First-principles data

- U3Pt4 (space group R-3): r2SCAN meta-GGA volume 21.2 Å³ per atom
- CsSiH5 (space group Imma): r2SCAN meta-GGA volume 14.9 Å³ per atom
- calcium arsenate (Ca$_3$(AsO$_4$)$_2$) (space group C2/m): r2SCAN meta-GGA volume 13.5 Å³ per atom
- ZnInBr$_3$ (space group P1): r²SCAN+rVV10 volume 31.0 Å³ per atom
- YRh$_2$Zn$_4$ (space group P4$_2$/mnm): r2SCAN meta-GGA volume 16.2 Å³ per atom
- Ba$_3$MnU$_2$S$_9$ (space group P-3m1): r²SCAN+rVV10 volume 26.0 Å³ per atom
- Y$_{16}$Mg$_3$Ir$_4$Al (space group R3m): r2SCAN meta-GGA volume 27.0 Å³ per atom
- SrAg(CO$_3$)$_2$ (space group C2/c): r2SCAN meta-GGA volume 13.6 Å³ per atom
- Na2CeNpBr8 (space group P-1): r²SCAN+U volume 34.9 Å³ per atom
- BaTi$_3$Nb$_4$O$_{17}$ (space group Cmcm): r2SCAN meta-GGA volume 12.7 Å³ per atom
- Ag$_4$AuZn$_4$ (space group I4/mmm): r2SCAN meta-GGA volume 15.8 Å³ per atom
- Ca$_2$LaAg$_9$ (space group R-3m): r2SCAN meta-GGA volume 21.5 Å³ per atom
- BaCuBiSb (space group P4/nmm): r²SCAN+rVV10 volume 29.6 Å³ per atom
- TaV$_5$Mo$_4$ (space group P4/mmm): r2SCAN meta-GGA volume 14.6 Å³ per atom
- Ba$_2$HoO$_3$Cl (space group P4/nmm): r2SCAN meta-GGA volume 20.3 Å³ per atom
- LiBaIn (space group I4/mmm): r2SCAN meta-GGA volume 33.6 Å³ per atom
- C13H16O2 (space group C2): r²SCAN+rVV10 volume 8.7 Å³ per atom
- DyCoSn2 (space group P-1): r2SCAN meta-GGA volume 21.9 Å³ per atom
- Ra$_2$ScPuO$_6$ (space group Fm-3m): r2SCAN meta-GGA volume 15.7 Å³ per atom
- NaBa3Nd3Si6O20 (space group Ama2): r2SCAN meta-GGA volume 15.3 Å³ per atom
- K3BSe3 (space group C2/c): r²SCAN+rVV10 volume 29.8 Å³ per atom
- C$_8$H$_{10}$O$_4$ (space group P-1): r²SCAN+rVV10 volume 8.7 Å³ per atom [measured: volume = 9.46 Å³/atom (213 K, diffraction)]
- Ba$_3$Zn (space group Pnma): r2SCAN meta-GGA volume 50.6 Å³ per atom
- CaScGa$_2$ (space group Amm2): r2SCAN meta-GGA volume 22.8 Å³ per atom
- Ti$_2$Te$_2$O$_5$F$_5$ (space group P2$_1$/m): r²SCAN+U+rVV10 volume 14.0 Å³ per atom
- FrYS$_2$ (space group P6$_3$/mmc): r²SCAN+rVV10 volume 29.4 Å³ per atom
- NH$_4$InCl$_4$ (space group I4$_1$/a): r²SCAN+rVV10 volume 18.2 Å³ per atom
- Cr$_2$Pd$_8$Ge (space group Immm): r2SCAN meta-GGA volume 15.3 Å³ per atom
- C$_{11}$H$_{12}$ClN$_3$S$_2$ (space group P-1): r²SCAN+rVV10 volume 10.6 Å³ per atom
- Sc$_5$Ir$_4$Au (space group P4/mmm): r2SCAN meta-GGA volume 17.1 Å³ per atom
- La6SbAs3S2 (space group C2/m): r²SCAN+rVV10 volume 29.0 Å³ per atom
- YCu$_3$Al$_2$ (space group Cmmm): r2SCAN meta-GGA volume 15.7 Å³ per atom